Simulation summary

crystal; symmetry; system; method; V/N [A^3/atom]; lab value
Ba6Na4Rb2Sr3Te12; P-3m1, trigonal; -; rev-vdW-DF2; 39.4; -
O48PoTe11W4; P-1, triclinic; -; r2SCANh; 11.8; -
Ba2WO2N2; P21/c; -; r²SCAN; 19.0; -
Ca3Li6N8P2Sr; P-3m1, trigonal; -; r²SCAN; 11.2; -
Al3Ba2CsLa4O22Ta2Ti2; P4/mmm, tetragonal; -; r²SCAN; 13.0; -
CdZnS2; R32; -; r2SCAN+rVV10; 27.4; -
In5Rh6Ta; P4/mmm, tetragonal; -; r²SCAN; 16.4; -
Nb6O16Sr; Amm2, orthorhombic; -; r²SCAN; 12.9; -
O24SrV6Y5; I-4m2, tetragonal; -; r2SCAN+U; 13.7; -
CNV6; P-1, triclinic; -; r²SCAN; 11.4; -
As2CsCu12Ni4Si14Tb7; P4/mmm, tetragonal; -; r²SCAN; 16.4; -
Al6Ba16CuS40Sb8Ta; Cm, monoclinic; -; HSEsol; 26.3; -
A15 SiTa3; Pm-3n, cubic; -; r²SCAN; 16.6; -
AuHfTa2; P4/nmm, tetragonal; -; r²SCAN; 18.7; -
BNiTa; Pnma, orthorhombic; -; r²SCAN; 10.8; -
Ge3Ti5; P6_3/mcm, hexagonal; -; r²SCAN; 16.0; volume 16.06 Å³/atom (diffraction)
Ir3O14Pb4Pt; Pmna, orthorhombic; -; r²SCAN; 12.4; -
Ac2FLa6NO10; P2/m, monoclinic; without spin polarization; r²SCAN; 17.1; -
B6NbTa2; P6/mmm, hexagonal; -; GGA-PBEsol; 9.1; -
zinc iodide; P3m1, trigonal; -; r2SCAN+rVV10; 35.7; -
Hf9N24Ta7; P2, monoclinic; -; r²SCAN; 12.2; -
KO3Sn2Tl; R3, rhombohedral; -; r²SCAN; 23.0; -
H5N8O2Re3W2; Cm, monoclinic; -; r2SCAN+rVV10; 9.1; -
HgZn2Te3; Cc; -; r2SCAN+rVV10; 30.1; -
Ni4IrPd3; P4/mmm; -; r²SCAN; 12.9; -
AlCu3K2Te4; C222, orthorhombic; -; r²SCAN; 26.8; -
IrAs2; P2/c; -; r²SCAN; 17.7; IrAs2 (P21/c): volume 17.34 Å³/atom (diffraction)
Ga10Se13; R3; -; r2SCAN+rVV10; 27.2; -
Hf2Sc2Si3Zr; Cmcm, orthorhombic; -; r²SCAN; 18.6; -
As2OSr4; I4/mmm, tetragonal; -; r²SCAN; 27.5; -
gallium(III) sulfide; I4_1/amd, tetragonal; -; r²SCAN; 19.5; Ga2S3 (Cc): volume 21.34 Å³/atom (294 K, diffraction)
O18Rb5Ti8; Pm, monoclinic; -; r²SCAN; 14.1; -